Calculated properties

Compound; Symmetry; observed; Method; E_form [eV per atom]
cubic Y2O3; Ia-3; formation enthalpy -1906.7 kJ/mol; MS2; -3.68
orthorhombic lanthanum ferrite; Pnma; formation enthalpy -1374 kJ/mol (298 K); PBE0; -2.76
tin selenohypodiphosphate; P2₁/c; -; optB86b-vdW; -0.25
potassium hydride; Fm3̄m; formation enthalpy -57.7 kJ/mol, or -0.299 eV/atom (fcc); DFT (r2SCAN); -0.29